First-principles data

Pb6S2SeTe3 (space group #12), +1.5% biaxial strain in the (001) plane by r2SCAN (remark: doubtful) -> refractive index at 589 nm 6.308
C12H10Br2CdN2O4 (space group #2), on the lattice of C12H10Cl2CdN2O4 by LDA -> hole mass (harmonic mean over directions) 1.125 m_e
SnSi3Bi4S4 (space group #1) by M06-HF (remark: doubtful: the step to a band edge, which was taken from another method's bands, may not hold here) -> theoretical smallest direct gap 5.143 eV
BaSrCaFeO6 (space group F-43m) by HSE06 (remark: doubtful: it includes the strain energy of another functional's geometry) -> formation energy -2.04 eV/atom
zinc-blende CdSe (space group #216), +0.8% biaxial strain in the (110) plane by SCAN -> volume 28.7 Å³/atom; vs measured: unstrained CdSe (P63mc): volume 28.05 Å³/atom (diffraction)
Mn2NiAl3 (space group P4/mmm) by MACE-MPA-0 (machine-learned potential) -> elastic constant C44 117.5 GPa, Poisson's ratio (Hill average) 0.270, longitudinal speed of sound in a polycrystal 6.667 km/s, transverse speed of sound in a polycrystal 3.740 km/s, elastic Debye temperature 528.0 K
AuRhSe2 (space group P63/mmc), +2.25% shear strain between [0001] and [11-20] by PET-OMAD-S (machine-learned potential) -> energy relative to the unstrained cell 0.607 meV/atom, shear stress 0.392 GPa
Ca3NiMnO6 (space group R-3c) by r2SCAN (remark: not the ground state) -> formation energy -2.62 eV/atom
Cd3Mg3TeS3Se2 (space group Cm) by GW (G0W0 from r2SCAN) -> theoretical band gap 2.64 eV
TaNb (space group #123) by r2SCAN -> volume 18.0 Å³/atom
Mn2S3 (space group #167) by vdW-DF-C09 -> theoretical band gap 0.00 eV
TiAg6Al5 (space group Cmmm), +0.5% biaxial strain in the (001) plane by PBEsol+DMFT -> theoretical band gap 0.00 eV